Calculated properties

Within HSE06, Ca2AuN (R3m) is found to have a calculated band gap of 1.01 eV.

Within M06, fergusonite LaNbO4 (C2/c) is found to have a calculated band gap of 6.07 eV. When LaNbO4 (C2/c) is measured, the band gap is 4.35 eV (monoclinic fergusonite, powder, UV-vis diffuse reflectance).

Within HISS, MgCu2GeTe4 (I-42m) (at 8 GPa) is found to have a calculated band gap of 1.39 eV.

Within HSE06, YScAl2N4 (P4mm) is found to have a calculated band gap of 1.27 eV.

Al3PAs2 (I-4m2) (+2% biaxial strain in the (001) plane) was studied in HSE06, where its calculated band gap equals 1.95 eV.

Within r²SCAN+D3(BJ), Na2MgZrSe4 (P2/m) is found to have a calculated band gap of 1.03 eV.

CuAu-I GaAlAs2 was studied in HSE06, where its calculated band gap equals 1.88 eV.

Within LDA, CdZn4Te5 (P3m1) is found to have a calculated band gap of 0.67 eV.

Within PBEsol+SOC, MnCo2AuN (P4/mmm) (on the lattice of MnCo2CuN) is found to have a calculated band gap of 0.00 eV.

Pb2AlTaO6 (Fm-3m) was studied in HSE06, where its calculated band gap equals 3.78 eV.

Within M06, Ga5PAs2Sb2 (Imm2) is found to have a calculated band gap of 1.31 eV.

YSc2InN4 (Cmmm) (+1% biaxial strain in the (001) plane, other dimensions held) was studied in HSE06, where its calculated band gap equals 1.84 eV.

Within HSE06+D3(BJ), Zr2PbGeS6Se2 (Cm) (at 6 GPa) is found to have a calculated band gap of 0.90 eV.

Within DSH, Li2SiS3 (Cmc2_1) (at 8 GPa) is found to have a calculated band gap of 4.99 eV.

ZrV2S4Se2 (P-3m1) was studied in HISS, where its calculated band gap equals 0.00 eV.

TaO (R-3m) (at 4 GPa) was studied in PBEsol, where its calculated band gap equals 0.00 eV.

Within PBEsol, Ta2V3N5 (P-6m2) is found to have a calculated band gap of 0.00 eV.

Cu2Al2S3Te (C2) (+2.25% biaxial strain in the (100) plane) was studied in HSE06, where its calculated band gap equals 2.30 eV.

Within HSE06, IrRh2Zn (I4/mmm) is found to have a calculated band gap of 0.00 eV.

SnIn2S2Te2 (R3m) was studied in PBEsol, where its calculated band gap equals 0.00 eV.

Within HSE06, VMoC2 (R3m) (on the lattice of TiMoC2) is found to have a calculated band gap of 0.00 eV.

Y3NbRu4 (P4/mmm) was studied in LAK, where its calculated band gap equals 0.00 eV.

Within HSE06, CsVTe3 (C2221) is found to have a calculated band gap of 0.00 eV.

MoNb4CN4 (P3m1) was studied in HISS, where its calculated band gap equals 0.00 eV.

Sc2SbBi (P6_3/mmc) (+1% biaxial strain in the (0001) plane) was studied in BEEF-vdW, where its calculated band gap equals 0.00 eV.

Within PBEsol+D3, Cd2PbS2Te (P3m1) (on the lattice of Cd2HgS2Te) is found to have a calculated band gap of 0.72 eV.

Tl2SeSO5 (P1) (on the lattice of Cs2SeSO5) was studied in evGW0@r²SCAN, where its calculated band gap equals 5.93 eV.

Cu2SnSb (R-3m) was studied in HSE06, where its calculated band gap equals 0.00 eV.

Within HSE06+D3(BJ), α-Bi2SeO5 (Aem2) (+4.5% biaxial strain in the (001) plane, other dimensions held) is found to have a calculated band gap of 4.14 eV.

LiCdSb (F-43m) was studied in LDA (VWN) (remark: doubtful: the gap is so narrow that the bands may be crossed or inverted), where its calculated band gap equals 0.07 eV.

Within r²SCANh, TlCdRhI6 (P312) is found to have a calculated band gap of 1.93 eV.

Within r²SCAN+SOC, MoWN2 (P-6m2) is found to have a calculated band gap of 0.00 eV.